Computed values

At the r2SCAN+rVV10 level, BiBr3 (space group P2_1/c) shows a V/N of 35.3 A^3/atom. Measurements on BiBr3 (P21/c) find a volume of 33.01 Å³/atom (diffraction).
According to DFT-r2SCAN, HfTi2N3 (space group P-3m1) has a V/N of 10.2 A^3/atom.